Simulation summary

MnAuSn (space group F-43m) / r²SCAN / largest local moment 4.25 Bohr magnetons / μ_0M_s 0.77 T / absolute value of the spin polarization at E_F 25 % / energetic preference for ferromagnetism over the lowest-lying alternative ordering 114 meV per magnetic atom [experiment: ordered moment 3.8 μB (for Mn), saturation moment per atom 1.267 μB (saturation magnetisation)]